Calculated properties

PBE run on InAl2P3 (space group Pmm2), -3.6% biaxial strain in the (010) plane, other dimensions held (remark: doubtful) finished: static dielectric constant = 11
PBEsol run on Al3P2As (space group P3m1) finished: static dielectric constant = 11
PBE run on MgScAlO4 (space group R3m), +0.5% biaxial strain in the (0001) plane finished: static dielectric constant = 14
PBEsol run on TiO2 (space group Fd-3m) finished: static dielectric constant = 7 [lab value: TiO2 (rutile, P42/mnm): static permittivity = 100 (298 K)]
PBEsol run on t-hafnium oxide, (001) in-plane biaxial strain of -1.5%, no out-of-plane cell relaxation finished: static dielectric constant = 37 [lab value: unstrained HfO2 (phase not stated): static permittivity = 21 (approximate value)]
LDA run on Al2PAs (space group P3m1), +1.5% uniaxial strain along [11-20] finished: static dielectric constant = 11
PBE run on MgSiN2 (space group R3m) finished: static dielectric constant = 10 [lab value: MgSiN2 (Pna21): static permittivity = 9.5 (powder)]
PBEsol run on trigonal BaMg2P2 (space group P-3m1), +0.75% (0001) biaxial strain finished: static dielectric constant = 16
PBE run on Mg4ZrN4 (space group P-43m), +0.5% biaxial strain in the (001) plane finished: static dielectric constant = 12
PBE run on cubic Al3InAs4 (space group P-43m) (remark: doubtful) finished: static dielectric constant = 13
PBEsol run on tetragonal ScBAl2N4 (space group P-42m) finished: static dielectric constant = 13
PBEsol run on tetragonal aluminum phosphate (AlPO4) (space group I-4), -1% (001) biaxial strain finished: static dielectric constant = 4 [lab value: unstrained AlPO4 (phase not stated): static permittivity = 3 (microwave dielectric ceramic)]
PBE run on tetragonal Al4P3As (space group P-4m2) finished: static dielectric constant = 11
r2SCAN+D3(BJ)-ATM run on orthorhombic potassium trisulfide (K2S3) (space group Cmc21), +3% (001) biaxial strain finished: static dielectric constant = 7
PBE run on gallium nitride (GaN) finished: static dielectric constant = 11 [lab value: static permittivity = 9 (hexagonal, 298 K)]
PBE run on beta-lead fluoride (remark: doubtful) finished: static dielectric constant = 35 [lab value: static permittivity = 29.3 (cubic, temperature doubtful, printed as about 20 K)]
PBE run on norsethite BaMgC2O6 (space group R-3m) finished: static dielectric constant = 10
PBEsol run on alpha-quartz silica (space group P3221), -1% (0001) biaxial strain finished: static dielectric constant = 5 [lab value: unstrained SiO2 (quartz, P3121): static permittivity = 4.5 (at 1.8 GHz)]
PBEsol run on wurtzite MgTe (space group P63mc), +3% biaxial strain in the (10-10) plane finished: static dielectric constant = 8 [lab value: unstrained MgTe (β, wurtzite, P63mc): static permittivity = 6.1]
r²SCAN run on cubic thorium dioxide (ThO2) (space group Fm-3m), (001) in-plane biaxial strain of +2%, no out-of-plane cell relaxation finished: static dielectric constant = 24 [lab value: unstrained ThO2 (Fm-3m): static permittivity = 18.9 (298 K, at 300 kHz)]
PBE run on B2 rubidium chloride finished: static dielectric constant = 9 [lab value: RbCl (Fm-3m): static permittivity = 4.95]
PBEsol run on trigonal ScGaN2 (space group P3m1), in the ScAlN2 lattice finished: static dielectric constant = 12
r²SCAN run on 2H-YCuO2 (space group P63/mmc) finished: static dielectric constant = 10
PBEsol run on trigonal MgZn2S3 (space group P3m1) finished: static dielectric constant = 8